Computed values

| Crystal | Space group | Functional | Long-wavelength birefringence in the independent-particle approximation | Static refractive index in the independent-particle approximation | experiment |
|---|---|---|---|---|---|
| Al2GaN3 | Cm | r2SCAN with independent particles and G0W0's gap, at long wavelengths | 0.032 | 2.02 | Al2GaN3 (alloy, P63mc): refractive index 2.174 (film, in the basal plane, prism coupling at 632.8 nm) |
| Sb2Se3 | Pnma | r2SCAN with independent particles and HSE06's gap, at long wavelengths | 0.667 | 4.18 | refractive index 4.05 (at 1550 nm, crystalline state, ellipsometry) |
| molybdenum ditelluride (MoTe2) | P63/mmc | r2SCAN with independent particles and HSE06's gap, at long wavelengths | 0.493 | 4.09 | size of the birefringence 1.54 (roughly, negative, for light of 1,550 nm, by spectroscopic ellipsometry, on exfoliated multilayer flakes), refractive index 4.84 (2H, at 1550 nm, in the basal plane, spectroscopic ellipsometry) |
| Mg4Te3Se | P-4m2 | r2SCAN with independent particles and G0W0's gap, at long wavelengths | 0.009 | 2.12 | - |
| Cd3Te2S | P3m1 | r2SCAN with independent particles and HSE06's gap, at long wavelengths | 0.026 | 2.59 | - |
| CuPt-ordered GaAlAs2 | R3m | r2SCAN with independent particles and HSE06's gap, at long wavelengths | 0.010 | 3.03 | - |
| lanthanum dititanate (La2Ti2O7) | Cmc21 | r2SCAN with independent particles and HSE06's gap, at long wavelengths | 0.025 | 2.16 | - |
| rutile tin dioxide | P42/mnm | r2SCAN with independent particles and HSE06's gap, at long wavelengths | 0.078 | 1.93 | size of the birefringence 0.1 (cassiterite, single crystal, at 589 nm, natural mineral), refractive index 1.997 (tetragonal, 293 K) |
| Fe11TiO16 | Pnnm | r2SCAN+U with independent particles and r2SCAN+U's gap, at long wavelengths | 0.188 | 2.52 | - |
| lithium yttrium molybdate (LiYMo2O8) | P-1 | r2SCAN with independent particles and HSE06's gap, at long wavelengths | 0.022 | 2.02 | - |
| NbCuO3F | P-1 | r2SCAN+U with independent particles and r2SCAN+U's gap, at long wavelengths | 0.306 | 2.22 | - |
| SrYScTe4 | P2/m | r2SCAN with independent particles and HSE06's gap, at long wavelengths | 0.269 | 2.76 | - |
| AlInMnS4 | I-4 | r2SCAN+rVV10 with independent particles and HSE06's gap, at long wavelengths | 0.025 | 2.27 | - |
| Na4CdP2 | R-3m | r2SCAN with independent particles and HSE06's gap, at long wavelengths | 0.590 | 2.39 | - |
| YAgW2O8 | C2/m | r2SCAN with independent particles and HSE06's gap, at long wavelengths | 0.043 | 2.12 | - |